Within SevenNet-0 (machine-learned potential), PbCaSeO6 [P312] (remark: without LO-TO splitting) is found to have a highest-frequency Γ mode without LO–TO splitting of 599 cm^-1.

MgCu2SiS4 [Pmn21] (+1% biaxial strain in the (001) plane) was studied in DFT (PBEsol) (remark: without LO-TO splitting), where its highest-frequency Γ mode without LO–TO splitting equals 503 cm^-1.

LaBa3 [P-6m2] was studied in DFT (PBEsol) (remark: without LO-TO splitting), where its highest-frequency Γ mode without LO–TO splitting equals 94 cm^-1.

Within DFT (PBEsol), Ti2N2O [C2/m] (remark: without LO-TO splitting) is found to have a highest-frequency Γ mode without LO–TO splitting of 684 cm^-1.

Within DFT (PBEsol), B2NP [P3m1] (+3% biaxial strain in the (10-10) plane, other dimensions held) (remark: without LO-TO splitting) is found to have a highest-frequency Γ mode without LO–TO splitting of 893 cm^-1.

AgPdYGe2 [I-4m2] was studied in hybrid DFT (HSE06) (remark: without LO-TO splitting), where its highest-frequency Γ mode without LO–TO splitting equals 279 cm^-1.

BiAgSr [P-6m2] was studied in DFT (r2SCAN) (remark: without LO-TO splitting), where its highest-frequency Γ mode without LO–TO splitting equals 141 cm^-1.

calcium metatantalate (CaTa2O6) [P-31m] was studied in DFT (LDA) (remark: without LO-TO splitting), where its highest-frequency Γ mode without LO–TO splitting equals 761 cm^-1.

Within DFT (PBEsol), Al4GaInN6 [Cm] (remark: without LO-TO splitting) is found to have a highest-frequency Γ mode without LO–TO splitting of 762 cm^-1.

HfAgZn2 [F-43m] was studied in DFT (PBEsol) (remark: without LO-TO splitting), where its highest-frequency Γ mode without LO–TO splitting equals 172 cm^-1.

Al4CuSi [R-3m] was studied in PET-OMat-S (machine-learned potential) (remark: without LO-TO splitting), where its highest-frequency Γ mode without LO–TO splitting equals 311 cm^-1.

Within HISS, manganese aluminum (MnAl) [P4/mmm] (at 5 GPa) (remark: doubtful; without LO-TO splitting) is found to have a highest-frequency Γ mode without LO–TO splitting of 305 cm^-1.

Within r2SCAN+D3(BJ), LiAlTe2O8 [C2/m] (on the lattice of LiAlSe2O8) (remark: without LO-TO splitting) is found to have a highest-frequency Γ mode without LO–TO splitting of 889 cm^-1.

cadmium diarsenide (CdAs2) [I4122] was studied in BLYP+D3(BJ)-ATM (remark: without LO-TO splitting), where its highest-frequency Γ mode without LO–TO splitting equals 245 cm^-1.

Within hybrid DFT (HSE06), PtTa7 [I4/mmm] (-1.5% uniaxial strain along [100]) (remark: without LO-TO splitting) is found to have a highest-frequency Γ mode without LO–TO splitting of 197 cm^-1.

Ti3Si4C7 [R3m] (+1% biaxial strain in the (10-10) plane) was studied in DFT (PBEsol) (remark: without LO-TO splitting), where its highest-frequency Γ mode without LO–TO splitting equals 830 cm^-1.

Within DFT (r2SCAN), In5N2As2Sb [R3m] (remark: without LO-TO splitting) is found to have a highest-frequency Γ mode without LO–TO splitting of 526 cm^-1.

Within PET-MAD-S 1.6 (machine-learned potential), Sr2PdH4 [I4/mmm] (on the lattice of Ca2PdH4) (remark: without LO-TO splitting) is found to have a highest-frequency Γ mode without LO–TO splitting of 1817 cm^-1.

Within DFT (PBEsol), InMg3Ni2Rh2 [Fmmm] (+3% biaxial strain in the (100) plane) (remark: without LO-TO splitting) is found to have a highest-frequency Γ mode without LO–TO splitting of 319 cm^-1.

Within PET-MAD-S 1.6 (machine-learned potential), MoTi3CN3 [R3m] (remark: without LO-TO splitting) is found to have a highest-frequency Γ mode without LO–TO splitting of 633 cm^-1.

Cd2AgSc [Fm-3m] (+1.6% biaxial strain in the (111) plane) was studied in DFT (r2SCAN) (remark: without LO-TO splitting), where its highest-frequency Γ mode without LO–TO splitting equals 208 cm^-1.

CaAg2In [P4/mmm] was studied in PET-OMAD-S (machine-learned potential) (remark: without LO-TO splitting), where its highest-frequency Γ mode without LO–TO splitting equals 204 cm^-1.

Within PET-OMat-S (machine-learned potential), hexagonal gadolinium sesquioxide (-2.4% biaxial strain in the (10-10) plane) (remark: without LO-TO splitting) is found to have a highest-frequency Γ mode without LO–TO splitting of 472 cm^-1. As measured, unstrained Gd2O3 (Ia-3) has a highest zone-centre phonon of 569 cm⁻¹ (powder, Raman).

Zn2PtY3 [P4/mmm] was studied in MACE-MPA-0 (machine-learned potential) (remark: without LO-TO splitting), where its highest-frequency Γ mode without LO–TO splitting equals 142 cm^-1.

AgPt8 [I4/mmm] was studied in DFT (r2SCAN) (remark: without LO-TO splitting), where its highest-frequency Γ mode without LO–TO splitting equals 190 cm^-1.

Within PET-OMat-S (machine-learned potential), Ti6Ta3ZrHf2 [Cmmm] (on the lattice of Hf2ZrTa3Mn6) (remark: without LO-TO splitting) is found to have a highest-frequency Γ mode without LO–TO splitting of 283 cm^-1.

Within PET-OMat-S (machine-learned potential), InRh3Mg2 [Cmmm] (-2.25% uniaxial strain along [100]) (remark: without LO-TO splitting) is found to have a highest-frequency Γ mode without LO–TO splitting of 303 cm^-1.

Within DFT (PBEsol), NbWMo4 [Cmmm] (remark: without LO-TO splitting) is found to have a highest-frequency Γ mode without LO–TO splitting of 272 cm^-1.

HfZr4 [Immm] was studied in DFT (r2SCAN) (remark: without LO-TO splitting), where its highest-frequency Γ mode without LO–TO splitting equals 167 cm^-1.

B5N3PAs [Imm2] was studied in PET-OMAD-S (machine-learned potential) (remark: without LO-TO splitting), where its highest-frequency Γ mode without LO–TO splitting equals 1007 cm^-1.

Within r2SCAN+D3(BJ), tetradymite-type Bi2Te2Se (+3.6% shear strain between [11-20] and [1-100]) (remark: without LO-TO splitting) is found to have a highest-frequency Γ mode without LO–TO splitting of 155 cm^-1. In the lab, unstrained Bi2Te2Se (ordered tetradymite, quintuple layers Te-Bi-Se-Bi-Te, R-3m) shows a highest zone-centre phonon of 154.6 cm⁻¹ (single crystal, 10 K, Raman scattering).

Within CHGNet 0.3.0 (machine-learned potential), CoPtO2 [R-3m] (remark: without LO-TO splitting) is found to have a highest-frequency Γ mode without LO–TO splitting of 474 cm^-1. Experiment gives CoPtO2 (R-3m) a highest zone-centre phonon of 728 cm⁻¹ (delafossite, A1g, highest of Raman-active modes only, Raman scattering).